Calculated properties

DFT-r2SCAN run on Zr2Nb2Rh in I4/mmm finished: root mean square Fermi velocity = 3.94 10⁵ m/s, plasma frequency ωp along a = 5.19 eV, intraband plasma frequency for b-axis polarisation = 5.19 eV, ωp (E ∥ c) = 3.02 eV
DFT-r2SCAN run on Zn2GeSe4 in I-42m finished: lattice thermal conductivity along the a axis at 300 K from the Boltzmann transport equation with r2SCAN = 5.65 W/(m·K), b-axis lattice thermal conductivity at 300 K from the Boltzmann transport equation with r2SCAN = 5.65 W/(m·K), c-axis κ_lat at 300 K from first-principles Boltzmann transport (r²SCAN) = 9.23 W/(m·K), phonon MFP at 50% of cumulative κL at 300 K from the Boltzmann transport equation with r2SCAN = 86.9 nm, average lattice thermal conductivity κL at 300 K without isotope scattering (Boltzmann transport equation, r2SCAN) = 7.05 W/(m·K), four-phonon scattering fraction for heat-carrying modes at 300 K from the Boltzmann transport equation with r2SCAN = 9.3 %
DFT-PBEsol run on La3Sb2Te in Immm finished: modulus of rigidity = 32 GPa, elastic modulus (E) = 80 GPa
phonons alone in r2SCAN, at 300 K run on V₂AlC MAX phase in #194 finished: electron mean free path λ at 300 K (r2SCAN, with any SOC correction) = 7.0 nm, phonon contribution to the electrical resistivity at 300 K = 18.59 micro-ohm cm [lab value: resistivity = 80 μΩ cm (polycrystal, 295 K, four-probe)]
r2SCAN, with independent particles run on BiPd2O4 in P-1 finished: optical constant k of the film at 193 nm = 1.88, 193 nm refractive index (RI) of the film = 1.71, film thickness required to reach an optical density of 3 at 193 nm = 57 nm
DFT-HSE06 run on K2PtAs2 in Cmcm finished: volume per atom = 28.7 Å^3/atom
phonons alone in PBEsol, at 300 K run on trigonal NbMoGaC in #164 finished: electron mean free path at 300 K = 4.7 nm
DFT-r2SCAN run on TmMn2O5 in Pbam (remark: 4f moments left out) finished: net magnetization = 0.00 μB per atom
DFT-r2SCAN run on monoclinic RaGe₇N₁₀ in #7 finished: r2SCAN high-frequency relative permittivity = 4.75
HSEsol run on monoclinic Cd₂Zn₂TeSe₃ in #5 finished: volume per atom = 26.3 Å^3/atom
DFT-r2SCAN run on half-Heusler DyNiBi, (310) face, spin-unpolarized finished: E_surf = 1.31 J/m²
DFT-r2SCAN run on monoclinic Ge(TeO₃)₂ in #14 finished: lattice thermal conductivity along the a axis at 300 K from the Boltzmann transport equation with r2SCAN = 11.17 W/(m·K), b-axis lattice thermal conductivity at 300 K from the Boltzmann transport equation with r2SCAN = 4.57 W/(m·K), c-axis κ_lat at 300 K from first-principles Boltzmann transport (r²SCAN) = 7.33 W/(m·K), phonon MFP at 50% of cumulative κL at 300 K from the Boltzmann transport equation with r2SCAN = 59.6 nm, average lattice thermal conductivity κL at 300 K without isotope scattering (Boltzmann transport equation, r2SCAN) = 7.47 W/(m·K), four-phonon scattering fraction for heat-carrying modes at 300 K from the Boltzmann transport equation with r2SCAN = 6.2 %
DFT-r2SCAN run on hexagonal LuHgIn in #186, (112̄0) face finished: WF = 4.41 eV
DFT-r2SCAN run on HoIrSi2 in Cmcm, (101) surface finished: E_surf = 1.52 J/m²
DFT-r2SCAN run on monoclinic Ga₃SiCN₃ in #6, (001) face (remark: may be polar) finished: E_surf = 2.17 J/m²
Boltzmann equation in r2SCAN run on 2H-GaAs finished: wave-like tunneling fraction of the lattice thermal conductivity at 300 K from the Boltzmann transport equation with r2SCAN = 0.00 %, ratio of κL in the most conductive direction to that in the least conductive at 300 K (Boltzmann transport, r²SCAN) = 1.05, lattice thermal conductivity along the least conductive direction at 300 K (r2SCAN) = 36.5 W/(m·K), mean relative phonon linewidth at 300 K (BTE, r2SCAN) = 0.50 %, orientation-averaged phonon thermal conductivity at 300 K from r²SCAN Boltzmann transport calculations = 37.86 W/(m·K) [lab value: GaAs (F-43m): thermal conductivity = 46 W/(m K) (typical value)]
DFT-r2SCAN run on hexagonal BaGdPd₂P₂ in #194 (remark: the magnetic order is undecided) finished: net magnetization = 0.00 μB per atom
DFT-r2SCAN run on tetragonal TiMn₂Ga₅ in #139 finished: crystallographic density Dx = 7.19 g/cm3, energy above the convex hull of competing phases = 10 meV atom⁻¹, E_coh per atom = 3.47 eV/atom, DOS at the Fermi level = 0.32 per eV per atom
r2SCAN+rVV10 run on Cd2SnSe4 in I-4 finished: enthalpy of formation = -0.59 eV/atom
r2SCAN+rVV10 run on trigonal Lu₄In₂O₉ in #165 finished: modulus of rigidity = 70 GPa, elastic modulus (E) = 184 GPa
BSE on r2SCAN run on ZrMo2O8 in Pmn21 finished: O K-edge linear dichroism = 1.68 Mb, E_CBM − E_peak for the first O K-edge XANES peak (BSE) = 2.1 eV
r2SCAN+U, with HSE06's ε∞ run on monoclinic Gd₂MoO₆ finished: highest zone-centre vibrational frequency including the LO shift = 880 cm⁻¹
DFT-r2SCAN run on hexagonal CaAu₂In in #194, wavelength: 633, thickness: 10 finished: minimum plasma energy over polarizations = 4.32 eV, second-largest principal plasma energy ħω_p as a fraction of the largest = 1, spectral reflectance at 633 nm = 74 %, plasmonic quality factor −ε1/ε2 at 633 nm = 1.43, lightness in CIE L*a*b* colour space = 86, redness (a*) = -4
Boltzmann equation in r2SCAN+rVV10 run on KInBr4 in Pnna finished: mean relative phonon linewidth at 300 K (BTE, r2SCAN) = 9.29 %
r2SCAN+rVV10 run on KBaZn4As4 in P4/mmm, (001) surface finished: E_surf = 0.39 J/m²
r2SCAN+U run on triclinic Ti₂V₂O₇ in #2 finished: net magnetization = 0.00 μB per atom
perturbation theory (r2SCAN) run on orthorhombic CdGaSbTe in #29, temperature: 600, bands: hse06, carriers: holes, doping: 19 finished: ion-clamped dielectric constant passed to AMSET = 10.3
Boltzmann equation in the hybrid HSE06 run on AgIn2SbTe2 in I-4m2 finished: κL anisotropy (max/min) at 300 K from the HSE06 phonon BTE = 1.68, lowest directional lattice thermal conductivity at 300 K from the Boltzmann transport equation with HSE06 = 2.14 W/(m·K), average phonon linewidth as a percentage of frequency at 300 K from a BTE calculation at the HSE06 level = 2.98 %, average lattice thermal conductivity at 300 K (HSE06) = 3.11 W/(m·K)
DFT-PBEsol run on hexagonal Lu₆CoBi₂ in #189 finished: bulk elastic modulus = 69 GPa
the Boltzmann equation for a metal (on r2SCAN's electron-phonon coupling, with PBEsol's spin-orbit correction) run on tetragonal Pd₈Sn₂Ge in #123 finished: electron mean free path λ at 300 K (r2SCAN, with any SOC correction) = 17.2 nm, phonon contribution to the electrical resistivity at 300 K = 20.03 micro-ohm cm, ρ(300 K) for 8 nm × 8 nm wire (r2SCAN, SOC-corrected where applicable) = 62.4 micro-ohm cm, r2SCAN Drude scattering time τ of electrons at 300 K, including any SOC correction = 27.8 fs, resistivity along the most resistive direction divided by that along the least resistive (r²SCAN, any spin-orbit correction included) = 1.05, ρph(300 K) along the best-conducting direction (r2SCAN, SOC-corrected where applicable) = 19.70 micro-ohm cm
HSE06 with independent particles, at long wavelengths run on tetragonal Y₂O₂Te in #139, wavelength: 589 finished: HSE06 independent-particle refractive index in the long-wavelength limit = 2.45, zero-frequency IPA birefringence from the HSE06 band structure = 0.254
DFT-r2SCAN run on orthorhombic HfFe₂Si₂ in #57 finished: bulk elastic modulus = 171 GPa